DFT results

| compound | space group | case | experiment | method | volume [Å³/atom] |
|---|---|---|---|---|---|
| Pb(BF4)F | No. 113 | - | - | DFT (r2SCAN) | 14.3 |
| NaLi2Zn3P3 | R3m | no spin | - | r2SCAN+rVV10 | 15.6 |
| NaSnP | P63mc | - | - | rev-vdW-DF2 | 25.6 |
| antimonic oxide (Sb2O5) | No. 15 | - | volume = 11.37 Å³/atom (diffraction) | DFT (PBE) | 12.1 |
| barium zirconium borate (BaZr(BO3)2) | No. 148 | - | BaZr(BO3)2 (R3c): volume = 13.07 Å³/atom (diffraction) | hybrid DFT (HSE06) | 13.2 |
| Rb2Hg2Te3 | No. 139 | no spin | - | HSEsol | 35.3 |
| chalcopyrite NaPN2 | I-42d | - | volume = 10.78 Å³/atom (diffraction) | DFT (PBE) | 11.1 |
| BiMg2AlO6 | No. 146 | - | - | DFT (r2SCAN) | 10.6 |
| Pd3Au2 | C2/m | - | - | r2SCAN+rVV10 | 15.7 |
| YMn4Al8 | No. 139 | - | - | DFT (r2SCAN) | 15.5 |
| ScIrAl | No. 189 | - | - | DFT (r2SCAN) | 17.1 |
| Na5Mn6Sb4As2 | I4/mmm | - | - | DFT (PBE) | 22.5 |
| VPS | No. 31 | - | - | DFT (r2SCAN) | 16.5 |
| HfOsB | No. 62 | - | - | DFT (r2SCAN) | 13.3 |
| Mn5Pt3Sb4 | No. 215 | - | - | DFT (PBE) | 19.6 |
| Cr3OsO6(OH)2 | No. 12 | - | - | DFT (r2SCAN) | 9.0 |